DFT results

Tm2Ni4Ga3 (Cmce) by DFT-r2SCAN -> atomic volume 15 Å3/atom
TbBiSe3 (R3m) by r2SCAN+D4 -> atomic volume 29 Å3/atom
tetragonal MgInGaTe4 (I-4) by r2SCAN+rVV10 -> atomic volume 33 Å3/atom
chalcopyrite-type AgFeS2 by DFT-r2SCAN -> atomic volume 21 Å3/atom; vs measured: volume 20.04 Å³/atom (diffraction)